Task: estimate the PBE+U result for monoclinic Mn$_6$VLuO$_{12}$ (space group C2/m).
Answer: magnetic moment 1.30 μB per atom

Task: estimate the GGA-PBEsol result for tetragonal Ni$_2$Fe$_3$ (space group P4/mmm).
Answer: magnetic moment 1.69 μB per atom
When Fe0.6Ni0.4 (alloy, Fm-3m) is measured, the saturation moment per atom is 1.82 μB.

Task: estimate the GGA-PBEsol result for tetragonal Cu$_5$Ag$_2$Mn$_3$ (space group P4/mmm) (+1.6% biaxial strain in the (001) plane, other dimensions held).
Answer: magnetic moment 1.11 μB per atom

Q: What does GGA-PBE give for SrCaZrMnO₆ (space group Pmmm)?
A: The magnetic moment is 0.30 μB per atom.

Q: What does r²SCAN give for FeOF (space group Pmn21) (-2.4% biaxial strain in the (001) plane)?
A: The magnetic moment is 0.00 μB per atom.

Task: estimate the GGA-PBE result for tetragonal MnZr$_5$Sb$_9$ (space group P4/n).
Answer: magnetic moment 0.00 μB per atom

Task: estimate the PBE+U result for orthorhombic MnCrK$_2$F$_{10}$ (space group Pmc2$_1$).
Answer: magnetic moment 0.36 μB per atom

Task: estimate the r²SCAN result for cubic NiCoRuCu (space group F$\bar{4}$3m).
Answer: magnetic moment 1.09 μB per atom

Q: What does DFT-LDA give for tetragonal VTiO$_4$ (space group P$\bar{4}$2$_1$m)?
A: The magnetic moment is 0.17 μB per atom.

Task: estimate the r²SCAN result for trigonal Fe$_5$MnSe$_6$ (space group P$\bar{3}$m1) (+2.4% biaxial strain in the (0001) plane).
Answer: magnetic moment 1.06 μB per atom

Q: What does r2SCAN+D4 give for Er (space group Fm-3m) (-0.8% uniaxial strain along [001])?
A: The magnetic moment is 2.94 μB per atom.
Measurements on unstrained Er (P63/mmc) find a saturation moment per atom of 9.1 μB (low-temperature saturation magnetization).

Q: What does r²SCAN give for monoclinic Sn$_3$VKO$_8$ (space group Cm)?
A: The magnetic moment is 0.15 μB per atom.